[DFT (PBEsol)] CaCu5-type SrCu5: volume per atom = 15 Å3/atom [measured: volume = 16.21 Å³/atom (diffraction)]
[DFT (PBEsol)] CdZnNb2O7 (space group C2, #5) (remark: doubtful): CBM effective mass = 1.96 m₀
[DFT (PBEsol)] tin dioxide (space group C2, #5), +2% (001) biaxial strain: lattice parameter a = 8.871 angstrom, b lattice parameter = 14.41 angstrom, c lattice constant = 5.663 angstrom, density ρ = 3.045 g/cm3, avg. NN distance rNN = 1.950 angstrom, shortest O–neighbor distance in the first coordination shell = 1.939 angstrom [measured: unstrained SnO2 (cassiterite, P42/mnm): density = 7 g/cm³ (synthetic)]
[DFT (PBE)] Nb2WTiO8 (space group Pm), +0.8% biaxial strain in the (001) plane: DOS near EF (about ±0.4 eV) = 0.509 states/eV per atom, mean biaxial stress (tension positive) = 2.139 GPa
[DFT (PBE)] Ga2AlAs3 (space group P6_3mc, #186): density ρ = 4.574 g/cm3, avg. NN distance rNN = 2.483 angstrom, lattice parameter a = 4.049 angstrom, c lattice constant = 20.01 angstrom
[PET-OMat-S (machine-learned potential)] germanium monosulfide (space group R3m, #160): Hill shear modulus = 22.85 GPa, VRH Young's modulus = 57.00 GPa, C11 = 88.06 GPa, C12 = 25.49 GPa, C13 = 28.99 GPa, C33 = 34.11 GPa
[PBE+D3(BJ)] GeMgO2 (space group P21/m): volume per atom = 14 Å3/atom
[PET-OMat-S (machine-learned potential)] SrAu5 (space group P6/mmm, #191), -0.75% [0001] uniaxial strain: E_strain = 0.228 meV per atom, σ_uniaxial (tensile > 0) = -0.422 GPa